Computed values

We ran r2SCAN+rVV10 on the (011) face of ThNH [Pnma] and found that its surface formation energy is 1.1 J/m^2.
When PtNa2H6 [P63mc] is calculated with r²SCAN, the magnetic moment per atom is 0.0 μB/atom.
We ran r²SCAN on the point defect H_i in Ni5Sc [P6/mmm] and found that its H–host binding energy for a single guest atom is -0.11 eV, its excess volume of the cell with one added H atom over the pristine cell is 2.8 Å3 and its change in total magnetic moment of the cell on adding one H atom is -0.43 μ_B.
We ran r2SCAN+rVV10 on Al2SrGe2 [P-3m1] and found that its mass density is 4.16 g cm⁻³, its signed distance to the hull of all other phases (positive above) is -128 meV atom⁻¹, its atomisation energy per atom is 4.00 eV atom⁻¹ and its total DOS at the Fermi energy is 0.06 per eV per atom.
We ran PBE on Al2PtNi [Fm-3m] and found that its heat of formation is -0.8 eV atom⁻¹.
When Cd knocked out of GaAs at +0.5% strain is calculated with VASP (LDA), the threshold displacement energy is 7.83 eV, the min. incident e⁻ energy for displacement is 308 keV, the Frenkel pair formation energy is 3.46 eV and the activation energy Ea for return to the lattice site is 0.297 eV.
We ran VASP (HSE06 on PBE+U geometries) on the Zn center in Al18Ga18N36 and found that its common logarithm of the hole capture coefficient Ch is -5.59 cm³/s and its radiative capture coefficient for electrons is 0.593 10⁻¹³ cm³/s.
We ran our DFT code (LDA) on a dilute solid solution of tin in copper held at 400 °C and −0.5 GPa (remark: positive pressure is hydrostatic tension) and found that its binding energy of the solute–vacancy pair is 0.459 eV, its relaxation volume per solute atom is 10.2 Å3, its jump-rate prefactor is 3.41 THz and its log₁₀ D_solute (cm²/s) is -15.61.
When half-Heusler BiPdY [F-43m] is calculated with r²SCAN, the calculated smallest direct gap is 0.18 eV. In experiments on BiPdY (F-43m), the band gap is 0.1 eV (4.6 K, scanning tunnelling spectroscopy).
When LiPdTe [F-43m] is calculated with r2SCAN+rVV10, the mass density is 6.83 g cm⁻³, the signed distance to the hull of all other phases (positive above) is 72 meV atom⁻¹, the atomisation energy per atom is 3.55 eV atom⁻¹ and the total DOS at the Fermi energy is 0.49 per eV per atom.
We ran DD-r2SCANH with spin-orbit coupling on CaSbO2I [Cmmm] and found that its calculated bandgap is 3.7 eV.
When the (001) face of Sn3Ir3YLa2 [Amm2] is calculated with PBE, the surface formation energy is 1.2 J/m^2.
When the (10-10) surface of hcp Re [P63/mmc] is calculated with PBE, the surface formation energy is 2.9 J/m^2.
We ran r²SCAN on the (100) face of Nb3NaO3 [Pm-3m] and found that its surface formation energy is 1.1 J/m^2.
We ran our DFT code (r2SCAN) on GaP with 45% InP, doped with 10^18.27 cm⁻³ Mg, grown at 1000 °C with anion share 0.65 and 10^−1 bar of hydrogen, annealed at 475 °C and found that its log₁₀ of the free-hole density nh in cm⁻³ is 18.17, its decimal logarithm of the compensation charge density in cm⁻³ is 13.59 and its dopant supersaturation is -0.526 eV.
We ran r²SCAN on Zn5O10P2 [P21/c] and found that its magnetic moment per atom is 0.0 μB/atom.
When the point defect V_N^0 in CuCa2N2 [I4/mmm] (N-rich regime) is calculated with r²SCAN, the E_form is 1.0 eV.
We ran r2SCAN+rVV10 on TaNaTe2 [P63/mmc] and found that its smallest principal value of the conduction-band effective mass tensor is 0.33 m0, its electron effective mass in the heaviest direction is 0.65 m0, its DOS effective mass of electrons mde is 1.66 m0, its vertical energy gap from the conduction band edge to the next band up is 0.71 eV, its closest approach in energy of the next band to the lowest conduction band in the vicinity of the CBM is 0.55 eV and its absolute CBM offset between spin channels is 0.00 eV.
We ran VASP (PBEsol with hybrid band edges) on Zn-doped GaAs (10^19.15 cm⁻³) grown at 800 °C with an anion share of 0.5 (remark: in holes, at the solubility limit) and found that its log10 doping limit (cm⁻³) is 19.87.
We ran r²SCAN on RhY2Si3 [P6/mmm] and found that its mass density is 5.27 g cm⁻³, its signed distance to the hull of all other phases (positive above) is -27 meV atom⁻¹, its atomisation energy per atom is 5.61 eV atom⁻¹ and its total DOS at the Fermi energy is 0.41 per eV per atom.
When Au3Pd2Sm [Imm2] is calculated with LDA, the heat of formation is -0.6 eV atom⁻¹.
When tetragonal double perovskite GaSr2SbO6 is calculated with r²SCAN, the stabilisation energy of the self-trapped hole relative to the delocalised hole is 0.34 eV and the position of the hole polaron level relative to the valence band edge is 1.30 eV.
When Pt3Ta2Se8 [Pbam] is calculated with r²SCAN, the heat of formation is -0.7 eV atom⁻¹.
When +0.52% strained InP with Cd doping of 5 × 10¹⁶ cm⁻³ is calculated with VASP (r2SCAN) (remark: the next with an even envelope), the spacing to the next energy level is 24.4 meV.
We ran VASP (PBEsol) on a solid solution of 15 mol% AlN in GaN, Mg-doped at a level of 10^16.2 cm⁻³, grown under hydrogen (10^−2 bar, 1050 °C, anion share 1) and thermally annealed at 800 °C (remark: hydrogen from H2 or its compound with the anion, whichever gives it the lower chemical potential) and found that its acceptor energy level is 0.223 eV.
When RbNb(BO3)2 [R-3m] is calculated with r²SCAN, the mass density is 3.74 g cm⁻³, the signed distance to the hull of all other phases (positive above) is 20 meV atom⁻¹ and the atomisation energy per atom is 6.35 eV atom⁻¹.
We ran r²SCAN on Al4Ca [I4/mmm] and found that its calculated bandgap is 0.0 eV.
We ran r²SCAN on Na3VO4 [R3c] and found that its heat of formation is -2.3 eV atom⁻¹. As measured, Na3VO4 (phase not stated) has a formation enthalpy of -1757 kJ/mol.
We ran RPBE harmonic vibrations on Rh3Ag/Rh(111) under +2% strain at 200 °C and found that its atop CO C-O stretch is 2012 cm⁻¹.
We ran PBE on the (10-13) surface of BaCuP [P63/mmc] and found that its surface formation energy is 0.7 J/m^2.
We ran r²SCAN on FePrSi2 [P21/m] (remark: 4f levels left out) and found that its calculated bandgap is 0.0 eV.
When SrBr2 [Pnma] is calculated with HSE06, the calculated bandgap is 5.7 eV.